Computed values

Crystal & Symmetry & Case & experiment & Theory & Remark & Result \\
\hline
potassium mercury antimonide KHgSb & P63/mmc & - & - & r²SCAN+rVV10, with independent particles & - & film k at 248 nm 1.62; film n at 248 nm 1.27 \\
Ni2V2O7 & P21/c & - & - & r²SCAN with the gap of HSE06, with independent particles & - & film k at 193 nm 1.23; film n at 193 nm 2.51 \\
tetragonal spinel LiZnNbO4 & - & - & - & r²SCANh & - & calculated smallest direct gap 4.51 eV; calculated fundamental gap including spin–orbit effects 4.36 eV; D_calc 4.96 g cm⁻³; formation energy ΔEcp relative to the most competing phases -2 meV per atom \\
strontium scandium oxide SrSc2O4 & Cmcm & - & SrSc2O4 (Pnma): density 4.59 g/cm³ & DFT-r2SCAN & - & D_calc 4.56 g cm⁻³; formation energy ΔEcp relative to the most competing phases 32 meV per atom; cohesive energy per atom 6.63 eV/atom \\
ordered Mg0.75Zn0.25O & Pm-3m & - & - & G0W0 from r²SCAN, before the exciton & - & calculated fundamental gap from G0W0 without electron–hole interaction 5.14 eV \\
magnesium hafnium nitride MgHfN2 & I41/amd & - & - & Boltzmann equation in r²SCAN+rVV10 & - & fractional contribution of intermode tunnelling to κph at T = 300 K from the phonon Boltzmann equation in r2SCAN 1.76 %; mean phonon Γ/ω at 300 K (r2SCAN BTE) 1.50 %; isotropic average of the lattice thermal conductivity tensor at 300 K (Boltzmann transport, r2SCAN meta-GGA) 17.08 W/(m K) \\
Fe2CoAl intermetallic & P4/nmm & (0 0 1)-oriented surface & - & DFT-r2SCAN & - & surface formation energy 2.28 J/m2 \\
cadmium selenide CdSe & P3221 & (01-12)-oriented surface & - & r²SCAN+rVV10 & - & surface formation energy 0.44 J/m2 \\
potassium barium antimonide KBaSb & P-62m & - & - & r²SCAN+rVV10 & - & shear elastic modulus 14 GPa; elastic modulus 36 GPa \\
calcium manganese oxide Ca2Mn3O8 & C2/m & temperature: 300 & - & DFT-HSE06 & - & 4-phonon scattering normalised by total scattering for heat-transporting modes at 300 K (phonon Boltzmann equation, HSE06 hybrid DFT) 3.0 %; phonon mean free path at 50% cumulative lattice thermal conductivity at 300 K (BTE, HSE06) 59.9 nm \\
vanadium boride V2B & I4/mcm & (1 0 1)-oriented surface & - & DFT-r2SCAN & - & surface formation energy 3.36 J/m2 \\
HfSe2S & P-1 & - & - & r²SCAN+rVV10 & - & calculated band-gap energy 0.64 eV \\
Bi2O2(BO3) & Cmc21 & (1 1 0)-oriented surface & - & r²SCAN+rVV10 & - & work function φ 5.25 eV \\
Y5AsS4 & I4/m & - & - & DFT-r2SCAN & - & r2SCAN pairing gap variation over the Fermi surface, with spin-orbit correction if any 58 %; clean-limit London penetration depth (r2SCAN, with any spin-orbit correction) 42 nm; ξ0 (clean limit, r2SCAN + any SOC correction) 501 nm; λ × mean-squared phonon energy from r2SCAN (SOC correction included, if any) 195 meV²; α²F-weighted log-average phonon energy from r2SCAN, including any correction for SOC 16.2 meV \\
Mg13Ir3 & R-3c & (10-10) surface & - & DFT-r2SCAN & - & surface formation energy 1.06 J/m2 \\
indium selenide In4Se3 & Pnnm & - & thermal conductivity 0.84 W/(m K) (polycrystal, 323 K, less the electrons' part, laser flash) & Boltzmann equation in r²SCAN & - & fractional contribution of intermode tunnelling to κph at T = 300 K from the phonon Boltzmann equation in r2SCAN 17.00 %; ratio of maximum to minimum directional lattice thermal conductivity at 300 K from the Boltzmann transport equation with the r2SCAN functional 2.57; minimum over directions of the lattice thermal conductivity κl at 300 K from r2SCAN Boltzmann transport 0.43 W/(m K); mean phonon Γ/ω at 300 K (r2SCAN BTE) 4.00 %; average κL (r2SCAN, 300 K) 0.71 W/(m K) \\
ordered Hf2In2.5Al0.5 & P4/m & - & - & DFT-r2SCAN & - & rms Fermi velocity 4.90 10⁵ m/s; plasma frequency for light polarized along a 3.97 eV; ωp (E ∥ b) 3.97 eV; ωp,c 3.08 eV \\
stannite Cu2ZnGeS4 & - & - & - & DFT-HSE06 & - & highest principal lattice thermal conductivity at 300 K from the Peierls–Boltzmann equation with the HSE06 hybrid functional 8.34 W/(m K) \\
potassium aluminum titanium oxide KAlTiO4 & P31c & (0001)-oriented surface & - & DFT-r2SCAN & may be polar & surface formation energy 1.29 J/m2 \\
AgPtF6 & P-1 & - & - & DFT-r2SCAN & - & Λ50 at 300 K (phonon BTE, r2SCAN) 8.9 nm; Γ_4ph/Γ_total of heat-carrying phonons at 300 K (r2SCAN, BTE) 16.5 % \\
La3Au8Al3 intermetallic & Immm & - & - & DFT-r2SCAN & - & D_calc 11.60 g cm⁻³; formation energy ΔEcp relative to the most competing phases 65 meV per atom; cohesive energy per atom 4.30 eV/atom; density of states at the Fermi level 0.49 per eV per atom \\
lanthanum bismuth oxide La2BiO2 & I4/mmm & - & - & r²SCAN+rVV10 & - & incompressibility 67 GPa \\
PaPdGa5 intermetallic & P4/mmm & - & - & Eliashberg theory (on r²SCAN's linear response, with PBEsol's spin-orbit correction) & - & Sommerfeld coefficient γ (r2SCAN, SOC-corrected where applicable) 6.41 mJ/(mol K²); superconducting transition temperature from anisotropic Eliashberg theory in r2SCAN, including any correction for spin-orbit coupling 0.0 K; electron-phonon coupling parameter λel-ph 0.21; superconducting transition temperature from isotropic Eliashberg theory 0.0 K; λ × mean-squared phonon energy from r2SCAN (SOC correction included, if any) 48 meV²; α²F-weighted log-average phonon energy from r2SCAN, including any correction for SOC 12.9 meV \\
rocksalt MnTe & - & - & - & r²SCAN+rVV10 & - & Λ50 at 300 K (phonon BTE, r2SCAN) 10.6 nm; Γ_4ph/Γ_total of heat-carrying phonons at 300 K (r2SCAN, BTE) 17.8 % \\